First-principles data

We ran PBE on Sn2InAu (P4/mmm) (remark: doubtful) and found that its mean Fermi velocity ⟨vF⟩ is 8.715 10⁵ m/s. We ran PBEsol on In4La3I (I4/mcm) and found that its theoretical VBM–CBM gap is 0.0 eV. When the (101) surface of CuO (P42/mmc) (slab thickness = 10.3 Å) is calculated with PET-MAD-S 1.6 (machine-learned potential), the specific surface energy is 0.8 J m-2. When a neutral Ni-site vacancy (VNi) (next to 4 Ni) in Ni23B6 (Fm-3m) (supercell size: 29 atoms, chemical potential limit: B-rich) is calculated with PBE, the formation energy is 0.7 eV. When the (100) surface of rutile TiO2 (P42/mnm) (4.6 Å film) is calculated with PBE+U, the ionization energy is 8.0 eV. In the lab, TiO2 (P42/mnm) shows an ionisation energy of 8 eV ((110) face). When a two-dimensional structure of TiZrHfSe6 (R3) (2 layers thick) is calculated with RPBE (remark: doubtful), the work function Φ is 5.2 eV. When a two-dimensional structure of B2CTe (R3m) (4 layers thick) is calculated with r2SCAN+rVV10+SOC (remark: doubtful), the work function Φ is 4.2 eV. When ferroelectric LiNbO3 (R3c) is calculated with PET-OMat-S (machine-learned potential), the bulk modulus B is 105 GPa. When it is measured, the bulk modulus is 112 GPa. When a neutral O-site vacancy (VO) (site 5 of 5) in K2SbNbO6 (Pmm2) (40-atom host supercell, chemical potentials taken from the elemental phases) is calculated with r²SCAN, the formation energy is 3.7 eV. When a two-dimensional structure of Sn2SSe (Pmc21) (4 layers thick) is calculated with r²SCAN (remark: doubtful), the ionization energy is 4.6 eV. We ran PBE0@PBE on the (110) surface of AlInN2 (I-42d) (slab thickness = 6.6 Å) and found that its electron affinity (EA) is 3.7 eV. When a Pt substitutional on Ni (PtNi) in L10 CuNi (P4/mmm) (12.5% Pt doping) is calculated with r2SCAN+SOC (remark: doubtful: the average over energy may be far from the value at the Fermi level itself, and can even change the other way), the density of states within about 0.4 eV of the Fermi energy is 0.985 states/eV per atom. We ran PBE+D3(BJ) on a two-dimensional structure of VTiS4 (P2/m) (1L) (remark: doubtful) and found that its spin polarisation of the electronic states near the Fermi level is 29.16 % and its highest spin magnetic moment among all atomic sites is 0.476 μ_B. When Zn3Si2GeN6 (P31m) is calculated with PBE, the bulk modulus B is 158 GPa. We ran LDA (VWN) on the (111) surface of L12 FePd3 (slab thickness = 6.6 Å) and found that its theoretical VBM–CBM gap is 0.0 eV. In the lab, bulk FePd3 (Pm-3m) shows a band gap of 0 eV (a metal, no gap). We ran WC on Al2Ga3InAs2N4 (Cm) and found that its formation energy per atom is -0.5 eV atom⁻¹. We ran r²SCAN on a neutral Pb-site vacancy (VPb) in a sheet of PbGeS3 (20-site supercell) (remark: doubtful) and found that its electron affinity (EA) is 5.4 eV. We ran PBEsol on Ga2InAlAs4 (Pm) and found that its calculated density is 5.009 g/cc, its mean nearest-neighbour distance is 2.473 Å, its mean interatomic distance between indium and its 4 nearest neighbouring atoms is 2.586 Å and its mean interatomic distance between aluminum and its 4 nearest neighbouring atoms is 2.468 Å. We ran PET-OMat-S (machine-learned potential) on Sn2NiPd (Pmn21) and found that its formation energy per atom is -0.3 eV atom⁻¹. We ran PBE on Cd5STe4 (R3m) and found that its formation energy per atom is -0.5 eV atom⁻¹. We ran LAK on ReNbSi4 (P-1) and found that its density of states within about 0.4 eV of the Fermi energy is 0.162 states/eV per atom. When the (100) surface of PtPd (P4/nmm) (slab thickness = 8.2 Å) is calculated with r²SCAN, the density of states within about 0.2 eV of the Fermi energy is 1.908 states/eV per atom. When the (110) surface of chalcopyrite SnMgAs2 (slab thickness = 6.5 Å) is calculated with LDA (remark: doubtful: it includes the strain energy of another functional's geometry), the specific surface energy is 0.7 J m-2. When Hg2Cd2SeTe3 (Cm) is calculated with SCAN (remark: doubtful: it includes the strain energy of another functional's geometry), the enthalpy of mixing ΔH_mix from the Cm end members Cd4SeTe3 and Hg4SeTe3 is 3.243 meV atom⁻¹.